First-principles data

SnSbAs₂ in R3m, rhombohedral; DFT (r2SCAN); net magnetic moment: 0.00 μB per atom
SrCaLa in P3̄m1, trigonal; DFT (r2SCAN); volume: 45.5 Å³ per atom
Na₂LiVO₄ in I4̄2m, tetragonal; DFT (r2SCAN); net magnetic moment: 0.00 μB per atom
Cs₃NiO₂(O₂)₂ in P1̄, triclinic; r²SCAN+U; density: 4.00 g/cm³; energy above competing phases: 18 meV/atom
Li₁₁Co₆O₁₆(O₂) in P1, triclinic; r²SCAN+U (remark: the magnetic order is undecided); net magnetic moment: 0.00 μB per atom
Hf₃TaO₇N in P1, triclinic; DFT (r2SCAN); net magnetic moment: 0.00 μB per atom
MnS in P6₃/mmc, hexagonal, element: Mn; r²SCAN+U+V; mean U by linear response in r2SCAN: 5.22 eV; mean V to the ligands by linear response in r2SCAN: 0.27 eV
Na₂NiIrO₄ in P2/m, monoclinic; r²SCAN+U; net magnetic moment: 0.00 μB per atom
LiMgB in P6₃/mmc, hexagonal; DFT (r2SCAN); formation energy: -0.12 eV per atom
Cs₂P₄O₁₁ in C2, monoclinic; DFT (r2SCAN); density: 3.01 g/cm³; cohesive energy: 5.02 eV/atom
IrPtB₂ in P6̄m2, hexagonal; DFT (r2SCAN); volume: 11.3 Å³ per atom
Ca2RhNbO6 in P21/c; hybrid DFT (HSE06); theoretical least direct gap: 2.71 eV
BeSiSe₃ in I4̄2d, tetragonal; r²SCAN+rVV10; net magnetic moment: 0.00 μB per atom
LaMgAl(1 1 0) surface in Imma, orthorhombic; DFT (r2SCAN); work function: 3.11 eV
AuSiP in R3m, rhombohedral; DFT (r2SCAN); density: 6.98 g/cm³; energy above competing phases: -115 meV/atom; cohesive energy: 4.06 eV/atom
Gd4SbSe3 in I4/mmm; r²SCAN+rVV10; volume: 25.9 Å³ per atom
α-CsSnI3 in Pm-3m; hybrid DFT (HSE06); net magnetic moment: 0.00 μB per atom
SrMo₂O₇ in C2, monoclinic; DFT (r2SCAN); theoretical least direct gap: 4.43 eV
Ti₃Re₄Ni₂ in I4/mmm, tetragonal; DFT (r2SCAN); volume: 14.0 Å³ per atom
anti-K2NiF4-type Ba₄As₂O; r²SCANh; net magnetic moment: 0.00 μB per atom
GaRuO₄ in I4₁md, tetragonal, transition: Néel; r²SCAN linear response; Curie-Weiss temperature by linear response: -538 K; magnon bandwidth by linear response: 82 meV; magnon speed by linear response: 26.9 km/s
LiMnNiGe in F4̄3m, cubic; DFT (PBE); net magnetic moment: 1.00 μB per atom
NiSe in P6₃/mmc, hexagonal; DFT (r2SCAN); volume: 16.2 Å³ per atom
Be₄In₃Al₅S₁₆ in Pm, monoclinic; DFT (r2SCAN); formation energy: -1.09 eV per atom
Rb₂LiLaCl₆ in P2₁/c, monoclinic; r²SCAN+rVV10; volume: 28.7 Å³ per atom
TaNb2Os4Ir in P2/m; DFT (r2SCAN); density: 17.62 g/cm³; cohesive energy: 7.85 eV/atom; states at Fermi level: 0.413 per eV per atom
NaNi₃O₆Br in P1, triclinic; r²SCAN+rVV10; formation energy: -1.06 eV per atom
BaPtIn₂ in Cmcm, orthorhombic; DFT (r2SCAN); density: 8.62 g/cm³; energy above competing phases: -40 meV/atom; cohesive energy: 3.91 eV/atom; states at Fermi level: 0.41 per eV per atom
Zr₆Rh₂Ga in I4/mcm, tetragonal, spin-restricted; DFT (r2SCAN); volume: 19.8 Å³ per atom
TlCuS in P4/nmm; r²SCAN+rVV10; bulk modulus: 37 GPa
LuNiGe₂ in Cmcm, orthorhombic; DFT (r2SCAN); volume: 16.9 Å³ per atom [measured: LuNiGe2 (Immm): volume = 16.95 Å³/atom (293 K, diffraction)]
SrCaCo₂O₅ in Pmmm, orthorhombic; DFT (r2SCAN); volume: 11.9 Å³ per atom